{"formula": "Li4Pt3Te", "sg": "P-62m, no. 189", "xc": "the learned potential PET-MAD, at its own relaxed structure and not DFT's", "MLIP-relaxed volume [Å³ per atom]": 17.52, "ML-potential energy of formation for structures optimised with the same potential [eV per atom]": -0.667, "ML-potential decomposition energy (negative if stable, all structures relaxed with the same potential) [meV atom⁻¹]": 157}
{"formula": "Cd2ScAsO6", "sg": "R-3", "xc": "the learned potential PET-MAD, at its own relaxed structure and not DFT's", "MLIP-relaxed volume [Å³ per atom]": 11.09, "ML-potential energy of formation for structures optimised with the same potential [eV per atom]": -1.990, "ML-potential decomposition energy (negative if stable, all structures relaxed with the same potential) [meV atom⁻¹]": 35}
{"formula": "MgPtIn", "sg": "F-43m, no. 216", "xc": "the learned potential PET-MAD, at its own relaxed structure and not DFT's", "MLIP-relaxed volume [Å³ per atom]": 21.15, "ML-potential energy of formation for structures optimised with the same potential [eV per atom]": -0.685, "ML-potential decomposition energy (negative if stable, all structures relaxed with the same potential) [meV atom⁻¹]": 12}
{"formula": "CsAsSe2", "sg": "Cm, no. 8", "experiment": "CsAsSe2 (Pbca): volume 34.04 Å³/atom (diffraction)", "xc": "the learned potential PET-MAD, at its own relaxed structure and not DFT's", "MLIP-relaxed volume [Å³ per atom]": 43.02, "ML-potential energy of formation for structures optimised with the same potential [eV per atom]": -0.710, "ML-potential decomposition energy (negative if stable, all structures relaxed with the same potential) [meV atom⁻¹]": 51}
{"formula": "Li6SrSn", "sg": "R-3m, no. 166", "xc": "the learned potential PET-MAD, at its own relaxed structure and not DFT's", "MLIP-relaxed volume [Å³ per atom]": 23.96, "ML-potential energy of formation for structures optimised with the same potential [eV per atom]": -0.205, "ML-potential decomposition energy (negative if stable, all structures relaxed with the same potential) [meV atom⁻¹]": 74}
{"formula": "LaAu3In4", "sg": "P4/mmm, no. 123", "xc": "the learned potential PET-MAD, at its own relaxed structure and not DFT's", "MLIP-relaxed volume [Å³ per atom]": 23.77, "ML-potential energy of formation for structures optimised with the same potential [eV per atom]": -0.526, "ML-potential decomposition energy (negative if stable, all structures relaxed with the same potential) [meV atom⁻¹]": 9}
{"formula": "NaAcGeS4", "sg": "P21, no. 4", "xc": "the learned potential PET-MAD, at its own relaxed structure and not DFT's", "MLIP-relaxed volume [Å³ per atom]": 27.13, "ML-potential energy of formation for structures optimised with the same potential [eV per atom]": -1.370, "ML-potential decomposition energy (negative if stable, all structures relaxed with the same potential) [meV atom⁻¹]": 45}
{"formula": "Cs2Ru3Ge3", "sg": "P-6m2", "xc": "the learned potential PET-MAD, at its own relaxed structure and not DFT's", "MLIP-relaxed volume [Å³ per atom]": 27.02, "ML-potential energy of formation for structures optimised with the same potential [eV per atom]": -0.156, "ML-potential decomposition energy (negative if stable, all structures relaxed with the same potential) [meV atom⁻¹]": 76}
{"formula": "ThTc2", "sg": "Fd-3m, no. 227", "xc": "the learned potential PET-MAD, at its own relaxed structure and not DFT's", "MLIP-relaxed volume [Å³ per atom]": 19.50, "ML-potential energy of formation for structures optimised with the same potential [eV per atom]": -0.098, "ML-potential decomposition energy (negative if stable, all structures relaxed with the same potential) [meV atom⁻¹]": 41}
{"formula": "NaTiSb2", "sg": "P-6m2, no. 187", "xc": "the learned potential PET-MAD, at its own relaxed structure and not DFT's", "MLIP-relaxed volume [Å³ per atom]": 25.57, "ML-potential energy of formation for structures optimised with the same potential [eV per atom]": -0.425, "ML-potential decomposition energy (negative if stable, all structures relaxed with the same potential) [meV atom⁻¹]": 89}
{"formula": "Ca4NiN3", "sg": "Amm2", "xc": "the learned potential PET-OMATPES, at its own relaxed structure and not DFT's", "MLIP-relaxed volume [Å³ per atom]": 18.65, "ML-potential energy of formation for structures optimised with the same potential [eV per atom]": -0.806, "ML-potential decomposition energy (negative if stable, all structures relaxed with the same potential) [meV atom⁻¹]": 54}
{"formula": "Hf2Te", "sg": "P63/mmc", "xc": "the learned potential PET-MAD, at its own relaxed structure and not DFT's", "MLIP-relaxed volume [Å³ per atom]": 23.35, "ML-potential energy of formation for structures optimised with the same potential [eV per atom]": -0.523, "ML-potential decomposition energy (negative if stable, all structures relaxed with the same potential) [meV atom⁻¹]": 60}
{"formula": "KTe3", "sg": "Cmcm, no. 63", "xc": "the learned potential PET-MAD, at its own relaxed structure and not DFT's", "MLIP-relaxed volume [Å³ per atom]": 42.45, "ML-potential energy of formation for structures optimised with the same potential [eV per atom]": -0.510, "ML-potential decomposition energy (negative if stable, all structures relaxed with the same potential) [meV atom⁻¹]": 72}
{"formula": "ScBe", "sg": "Pm-3m", "xc": "the learned potential PET-MAD, at its own relaxed structure and not DFT's", "MLIP-relaxed volume [Å³ per atom]": 16.07, "ML-potential energy of formation for structures optimised with the same potential [eV per atom]": -0.099, "ML-potential decomposition energy (negative if stable, all structures relaxed with the same potential) [meV atom⁻¹]": 31}
{"formula": "CaZnGaN", "sg": "P4/nmm, no. 129", "xc": "the learned potential PET-MAD, at its own relaxed structure and not DFT's", "MLIP-relaxed volume [Å³ per atom]": 16.35, "ML-potential energy of formation for structures optimised with the same potential [eV per atom]": -0.574, "ML-potential decomposition energy (negative if stable, all structures relaxed with the same potential) [meV atom⁻¹]": 93}
{"formula": "LaC2", "sg": "Pa-3, no. 205", "experiment": "LaC2 (I4/mmm): volume 16.95 Å³/atom (diffraction), formation enthalpy -17 kcal/mol (298 K)", "xc": "the learned potential PET-MAD, at its own relaxed structure and not DFT's", "MLIP-relaxed volume [Å³ per atom]": 17.56, "ML-potential energy of formation for structures optimised with the same potential [eV per atom]": -0.096, "ML-potential decomposition energy (negative if stable, all structures relaxed with the same potential) [meV atom⁻¹]": 230}
{"formula": "KNa6BN2", "sg": "I4/mmm, no. 139", "xc": "the learned potential PET-MAD, at its own relaxed structure and not DFT's", "MLIP-relaxed volume [Å³ per atom]": 22.54, "ML-potential energy of formation for structures optimised with the same potential [eV per atom]": -0.283, "ML-potential decomposition energy (negative if stable, all structures relaxed with the same potential) [meV atom⁻¹]": 115}
{"formula": "Ca4Ru6ZnGe6", "sg": "Im-3m, no. 229", "xc": "the learned potential PET-MAD, at its own relaxed structure and not DFT's", "MLIP-relaxed volume [Å³ per atom]": 17.90, "ML-potential energy of formation for structures optimised with the same potential [eV per atom]": -0.317, "ML-potential decomposition energy (negative if stable, all structures relaxed with the same potential) [meV atom⁻¹]": 232}
{"formula": "LaRhGa2", "sg": "Cmcm, no. 63", "xc": "the learned potential PET-MAD, at its own relaxed structure and not DFT's", "MLIP-relaxed volume [Å³ per atom]": 19.91, "ML-potential energy of formation for structures optimised with the same potential [eV per atom]": -0.855, "ML-potential decomposition energy (negative if stable, all structures relaxed with the same potential) [meV atom⁻¹]": 30}
{"formula": "Ba2EuS7", "sg": "C2", "xc": "the learned potential PET-OMATPES, at its own relaxed structure and not DFT's", "MLIP-relaxed volume [Å³ per atom]": 26.03, "ML-potential energy of formation for structures optimised with the same potential [eV per atom]": -1.458, "ML-potential decomposition energy (negative if stable, all structures relaxed with the same potential) [meV atom⁻¹]": 98}
{"formula": "Mg7Pd", "sg": "P-6", "xc": "the learned potential PET-MAD, at its own relaxed structure and not DFT's", "MLIP-relaxed volume [Å³ per atom]": 21.23, "ML-potential energy of formation for structures optimised with the same potential [eV per atom]": -0.150, "ML-potential decomposition energy (negative if stable, all structures relaxed with the same potential) [meV atom⁻¹]": 65}
{"formula": "Th3RuRhAs3", "sg": "P3m1", "xc": "the learned potential PET-MAD, at its own relaxed structure and not DFT's", "MLIP-relaxed volume [Å³ per atom]": 23.99, "ML-potential energy of formation for structures optimised with the same potential [eV per atom]": -1.118, "ML-potential decomposition energy (negative if stable, all structures relaxed with the same potential) [meV atom⁻¹]": 159}
{"formula": "CaBi2Th2Te3", "sg": "I4/mmm, no. 139", "xc": "the learned potential PET-MAD, at its own relaxed structure and not DFT's", "MLIP-relaxed volume [Å³ per atom]": 32.10, "ML-potential energy of formation for structures optimised with the same potential [eV per atom]": -1.231, "ML-potential decomposition energy (negative if stable, all structures relaxed with the same potential) [meV atom⁻¹]": 84}
{"formula": "CaMg2Ga2", "sg": "P4/mbm, no. 127", "xc": "the learned potential PET-MAD, at its own relaxed structure and not DFT's", "MLIP-relaxed volume [Å³ per atom]": 21.96, "ML-potential energy of formation for structures optimised with the same potential [eV per atom]": -0.219, "ML-potential decomposition energy (negative if stable, all structures relaxed with the same potential) [meV atom⁻¹]": 152}